DFT results

With DFT (PBE), we obtain for Mo substituting for Ti in Hf2ZrTi2N5 (C2/m) (1 in 6) (remark: doubtful: it includes the strain energy of another functional's geometry) a ΔE$_{sub}$ of 2.7 eV.

With revPBE, we obtain for Ge3 Mo5 (I4/mcm) an electronic DOS in a window of about ±0.4 eV centered on the Fermi energy of 0.690 states/eV per atom.

With DFT (PBE), we obtain for a neutral nitrogen interstitial defect in B8 Mo1 W3 (P3m1) (48-atom cell, μ$_{i}$ = μ$_{i}$(pure element)) an energy of formation of 3.4 eV.

Calculations on a neutral cadmium interstitial in Cd1 Ge2 O6 Zn1 (R3) (40-atom cell, μ$_{i}$ = μ$_{i}$(pure element)) with WC (remark: doubtful: it includes the strain energy of another functional's geometry) yield an energy of formation of 4.0 eV.

With DFT (PBEsol), we obtain for a nanosheet of Ge1 Sb4 Se2 Sn1 Te6 a mean NN distance of 2.889 Å, a vertical height h between the lowest and highest atoms of 10.97 Å, a unit-cell edge length a of 4.188 Å, a b-axis length of 7.274 Å, a mean interatomic distance between tellurium and its 3 nearest neighbouring atoms of 3.006 Å and a mean interatomic distance between selenium and its 3 nearest neighbouring atoms of 2.790 Å.

Calculations on O4 Ti1 V1(100) (Cmmm) (6.4-Å-thick slab) with DFT (PBEsol) yield a surface energy of 0.3 J m⁻².

With DFT (r2SCAN), we obtain for Co1 In2 Na3 O6(010) (C2/m) (14.1-Å-thick slab) a surface energy of 1.5 J m⁻².

Calculations on a substitutional iridium impurity at the palladium site in palladium diselenide (Pa$\bar{3}$) (substitution level 1/8) with DFT (PBE) yield an electronic DOS in a window of about ±0.4 eV centered on the Fermi energy of 0.567 states/eV per atom.

Calculations on cobalt antimony sulfide(001) (P2$_{1}$3) (8.6-Å-thick slab) with DFT (PBEsol) yield an ionisation energy of 4.8 eV.

Calculations on a substitutional titanium impurity at the gallium site (site 1 of 5) in Al1 As6 Ga5 (P3m1) (substitution level 1/15) with DFT (PBE) (remark: doubtful: the moment doesn't fit the electron count, so bands are partly filled on this k-mesh) yield a theoretical max. energy gap near E$_{F}$ of 0.286 eV and a theoretical E$_{gap}$ (HOMO-LUMO) of 0.000 eV.

Calculations on Bi substituting for Ge in MgGeP2 (I-42d) (1 in 8) with DFT (r2SCAN) yield a unit-cell edge length a of 5.782 Å, a c-axis length of 10.83 Å, an avg. dopant–NN distance (4 neighbors) of 2.671 Å and a ΔV/V (per-atom volumes) of 2.916 %.

With DFT-LDA, we obtain for Ag1 Ti2 Zn1(110) (P4/mmm) (6.0-Å-thick slab) a theoretical E$_{g}$ of 0.0 eV.

Calculations on Al1 Cu2 In1 O4 (C2/m) with DFT-LDA yield an electron band mass of 0.55 mₑ.

Calculations on Al1 Au1 Te2(11$\bar{2}$0) (R3m) (8.9-Å-thick slab) with DFT (PBEsol) yield a conduction band minimum below the vacuum level of 4.0 eV.

With DFT (PBEsol), we obtain for a neutral vacancy on the titanium sublattice (site 1 of 2) in Hf1 O8 Ti3 (Immm) (periodic cell with 36 atoms) (remark: doubtful: the moment doesn't fit the electron count, so bands are partly filled on this k-mesh) a net spin magnetization integrated over the cell of 3.055 Bohr magnetons and a largest local magnetic moment (spin contribution) of 0.460 Bohr magnetons.

Calculations on cuprite-type silver oxide(111) (8.1-Å-thick slab) with DFT (PBEsol) yield an ionisation energy of 5.1 eV.

With DFT (PBEsol), we obtain for Ni4FePt3 (I4/mmm) a magnetic moment per atom of 0.8 μ_B/atom.

Calculations on a substitutional gallium impurity at the aluminum site (6-fold site) in andalusite (Al$_{2}$SiO$_{5}$) (substitution level 1/8) with DFT (r2SCAN) yield a unit-cell edge length a of 7.799 Å, a b-axis length of 7.918 Å, a c-axis length of 5.593 Å, an avg. dopant–NN distance (6 neighbors) of 1.997 Å and a ΔV/V (per-atom volumes) of 1.156 %.

Calculations on a substitutional tin impurity at the phosphorus site (site 1 of 2) in silver manganese phosphate (P$\bar{1}$) (substitution level 1/4) with PBE+U yield a net spin magnetization integrated over the cell of 19 Bohr magnetons and a largest local magnetic moment (spin contribution) of 4.670 Bohr magnetons.

With DFT-LDA, we obtain for the (001) surface of WMo2Si6 (C222) (6.5 Å film) a mean NN distance of 2.510 Å, an extent of the slab's atomic coordinates along the surface normal of 4.452 Å and a shortest nearest-neighbor distance of 2.431 Å.

Calculations on a film, in (11$\bar{2}$0) orientation, of arsenic (thickness of about 10 Å, with substitution of the outermost As by Sb) with r²SCAN+rVV10 yield a conduction band minimum below the vacuum level of 4.0 eV.

Calculations on a substitutional silicon impurity at the aluminum site (next to 3 Ni) in Al4 Cu1 Ni1 (P3m1) (substitution level 1/16) with PET-OMat-S (machine-learned potential) yield a ΔE$_{sub}$ of 0.3 eV.

Calculations on a neutral V vacancy in K2MnV2O7 (P-421m) (24-atom cell, from the pure elements) with DFT (PBE) (remark: doubtful: it includes the strain energy of another functional's geometry) yield an energy of formation of 10.1 eV.

Calculations on Ga3 P1 Sb2(010) (Imm2) (12.7-Å-thick slab) with DFT (PBE) yield a surface energy of 0.4 J m⁻².

Calculations on a nanosheet of S3 Se1 Sn2 with hybrid DFT (HSE06) yield a conduction band minimum below the vacuum level of 5.1 eV.

With PBE+D3(BJ), we obtain for Ga5 In1 Te6 (Cm) an E$_{f}$ of -0.3 eV atom⁻¹.

Calculations on B4 Fe7 Ni1 (Amm2) with DFT-LDA yield an electronic DOS in a window of about ±0.4 eV centered on the Fermi energy of 0.948 states/eV per atom, a degree of spin polarisation around E$_{F}$ of -13.29 % and a largest local magnetic moment (spin contribution) of 1.826 Bohr magnetons.

With PBEsol+D3(BJ), we obtain for Al2 As4 Ga3 P1 (Cm) (remark: doubtful: it includes the strain energy of another functional's geometry) an E$_{f}$ of -0.3 eV atom⁻¹.

With DFT (PBEsol), we obtain for a substitutional chlorine impurity at the oxygen site in lithium niobite (P6$_{3}$/mmc) (substitution level 1/16) (remark: doubtful: the moment doesn't fit the electron count, so bands are partly filled on this k-mesh) a theoretical max. energy gap near E$_{F}$ of 1.315 eV and a theoretical E$_{gap}$ (HOMO-LUMO) of 0.000 eV.

Calculations on BaSrTi2O6 (Fm-3m) with AM05 yield a V/N of 12 Å³ per atom.

Calculations on strontium titanate (R3m) with DFT (PBEsol) yield a V/N of 12 Å³ per atom. When SrTiO3 (Pm-3m) is measured, the volume is 11.91 Å³/atom (diffraction).

Calculations on a neutral Cu interstitial in Al2S3 (Cc) (30-atom cell, S-rich) with DFT (PBEsol) (remark: doubtful: it includes the strain energy of another functional's geometry) yield an energy of formation of 1.8 eV.